NaNdS2 in No. 166 / r2SCAN+D3(BJ)-ATM / net magnetic moment μ 0.75 Bohr magnetons per atom
Rb2K2Co3O5 in P-1 / PBE+U / net magnetic moment μ 0.00 Bohr magnetons per atom
FeMnVO6 in No. 102 / PBE+U / net magnetic moment μ 0.22 Bohr magnetons per atom
MnFe2Ni3 in No. 10, +3% biaxial strain in the (001) plane / PW91 / net magnetic moment μ 1.79 Bohr magnetons per atom
PrAlGe in I41md / PBE / net magnetic moment μ 0.75 Bohr magnetons per atom [experiment: net moment 0.767 μB/atom (along c, at a low temperature, from the magnetisation, on a single crystal)]
C14 ZrMn2, spins ferromagnetic / LDA / net magnetic moment μ 0.00 Bohr magnetons per atom
KRbMn2O3 in No. 166, at 3 GPa / LDA / net magnetic moment μ 1.13 Bohr magnetons per atom
Fe3CoPdAu in No. 38 / PBE / net magnetic moment μ 1.72 Bohr magnetons per atom
CoIrNi2CuAl5 in No. 6 / PBEsol / net magnetic moment μ 0.02 Bohr magnetons per atom
Co2BO3F in Pnma / PBE+U / net magnetic moment μ 0.00 Bohr magnetons per atom
FeRu in Pm-3m, +1% biaxial strain in the (001) plane / PBEsol / net magnetic moment μ 0.00 Bohr magnetons per atom
LiAuReCl6 in R3 / LDA / net magnetic moment μ 0.00 Bohr magnetons per atom
CoPd in No. 156, +1.5% uniaxial strain along [1-100], other dimensions held / PBEsol / net magnetic moment μ 1.07 Bohr magnetons per atom [experiment: unstrained CoPd (phase not stated): saturation moment per atom 1.16 μB]
ordered MnSe0.75Te0.25 in No. 25, -3.6% uniaxial strain along [100] / optB88-vdW+U / net magnetic moment μ 0.00 Bohr magnetons per atom
yavapaiite-type BaMoP2O8 / HSE06 / net magnetic moment μ 0.17 Bohr magnetons per atom
CrNiBr6, sheet / PBE / net magnetic moment μ 0.26 Bohr magnetons per atom
ordered Na0.5Li0.5VSe2 in No. 10, +1.5% uniaxial strain along [001] / PBEsol / net magnetic moment μ 0.50 Bohr magnetons per atom
ScTiAl2O6 in No. 164 / PBEsol / net magnetic moment μ 0.10 Bohr magnetons per atom
Ag3CdNiSe4 in No. 215 / r2SCAN+rVV10 / net magnetic moment μ 0.14 Bohr magnetons per atom
Na6TiMn2F18 in No. 164 / r2SCAN / net magnetic moment μ 0.22 Bohr magnetons per atom
Fe2AsSb in Amm2, +3% biaxial strain in the (001) plane / r2SCAN / net magnetic moment μ 1.04 Bohr magnetons per atom
Sr2ZrRuO6 in No. 123, -1.5% uniaxial strain along [001] / PBEsol (remark: doubtful) / net magnetic moment μ 0.03 Bohr magnetons per atom
Fe4Co in No. 69, -1.5% uniaxial strain along [100] / PBEsol / net magnetic moment μ 2.18 Bohr magnetons per atom
RuVNi2Si8 in No. 123 / BLYP / net magnetic moment μ 0.14 Bohr magnetons per atom
BaFe2PBi in No. 107 / PBEsol / net magnetic moment μ 0.06 Bohr magnetons per atom
Fe3Co4Pt5 in No. 47 / r2SCAN / net magnetic moment μ 1.59 Bohr magnetons per atom
VPtTe4 in P2/m, -1.2% biaxial strain in the (001) plane / PBE / net magnetic moment μ 0.28 Bohr magnetons per atom
Mg2FeNbO6 in P21/m / r2SCAN / net magnetic moment μ 0.00 Bohr magnetons per atom
Co3PO4F3 in No. 146 / vdW-DF-cx / net magnetic moment μ 0.82 Bohr magnetons per atom
Pb2FeBiO6 in No. 225, at 4 GPa / PBEsol / net magnetic moment μ 0.29 Bohr magnetons per atom
chromium(III) chloride, two-dimensional structure / LDA / net magnetic moment μ 0.00 Bohr magnetons per atom
CrSe in Fm-3m, at 3 GPa / PBE / net magnetic moment μ 1.90 Bohr magnetons per atom